Relaxed structures from a DFT study of GaP (F-43m) with Se on 6.25% of the P sites (1.5×10²¹ cm⁻³); periodic array of neutral dopants, at the undoped r2SCAN lattice

They can include metastable forms, forms that only their symmetry keeps from distorting, and reference structures, such as a clean host or a free molecule. Many lattices were held, and may come from another functional.

A doped cell (Ga16P15Se), relaxed in r2SCAN on the undoped crystal's lattice:
{"group": "I-43m", "cell": {"a": 10.904}, "sites": [["Ga", "8c", 0.1337, 0.1337, 0.8663], ["Ga", "24g", 0.1243, 0.1243, 0.3754], ["P", "6b", 0, 0, 0.5], ["P", "24g", 0.001, 0.2512, 0.2512], ["Se", "2a", 0, 0, 0]]}
